DFT results

With r²SCAN+D3(BJ), we obtain for CuC5N3H4S (#4) (under 4 GPa) a d_max from S to its first coordination shell of 1.625 angstrom and a dilatation ΔV/V of -12.68 %. Calculations on YInGa2O6 (#146) (+2% (10-10) biaxial strain) with TASK yield a computed energy gap of 3.46 eV. With rigid-ion Morse (force field), we obtain for spinel nickel chromite (#227) (uniaxial strain ε = -2.25% along [001]) an atomic volume of 10.4 Å³/atom. In experiments on unstrained NiCr2O4 (Fd-3m), the volume is 10.24 Å³/atom (302 K, diffraction). Calculations on ordered HfS1.75Se0.25 (#160) with rSCAN (remark: doubtful: it includes the strain energy of another functional's geometry) yield a formation energy of -1.79 eV/atom. Calculations on Ba2SrTeO6 (#148) with GW (G₀W₀@PBE) yield a computed minimum direct band gap of 5.768 eV. With MACE-MPA-0 (machine-learned potential), we obtain for GaAl3O6 (R3) (-1.5% biaxial strain in the (0001) plane) an atomic volume of 8.8 Å³/atom. Calculations on Cd3Al2SiO8 (#8) with r²SCAN yield a CBM effective mass of 0.34 mₑ. Calculations on SnGe3Si8 (#156) with GFN1-xTB (tight binding) yield an elastic stiffness constant C44 of 26.60 GPa, a polycrystalline Poisson's ratio ν (Hill average) of 0.306, a Vickers hardness (empirical model) of 5.212 GPa, a polycrystalline P-wave velocity of 6.076 km/s, an aggregate shear-wave velocity VS of 3.213 km/s and a ΘD (elastic) of 374.8 K. Calculations on TaNb2CN2 (#187) with GGA-PBE yield a mean density of states in a window of roughly ±0.2 eV centred on EF of 0.410 states/eV per atom. With r²SCAN, we obtain for LaCu2 (#191) a mean density of states in a window of roughly ±0.2 eV centred on EF of 0.586 states/eV per atom and an average Fermi velocity of 5.677 10⁵ m/s. Calculations on NbCrSe2 (#187) (+2% (10-10) biaxial strain) with RPBE (remark: not the ground state) yield a magnetization M of 1.07 μB per atom. Calculations on yttrium palladium bismuthide (YPdBi) (#216) (constrained to the YNiBi lattice) with DFT-LDA yield a computed minimum direct band gap of 1.026 eV. Measurements on unstrained YPdBi (F-43m) find a band gap of 0.1 eV (4.6 K, scanning tunnelling spectroscopy). Calculations on ordered In0.5Ga0.25Al0.25N (#8) (+2% [100] uniaxial strain, lateral dimensions fixed) with PET-OMat-S (machine-learned potential) yield an elastic strain energy of 4.074 meV per atom and a uniaxial stress σ (positive in tension) of 4.759 GPa. Calculations on a two-dimensional (2D) nanosheet of Hf2ZrS2Se4 with HSE06@PBE yield a valence band maximum below the vacuum level of 6.19 eV. Calculations on AlBN2 (P3m1) with rev-vdW-DF2 yield a formation energy of -0.64 eV/atom. With SevenNet-l3i5 (machine-learned potential), we obtain for Cd4HfSnO8 (#10) a formation energy of -1.70 eV/atom.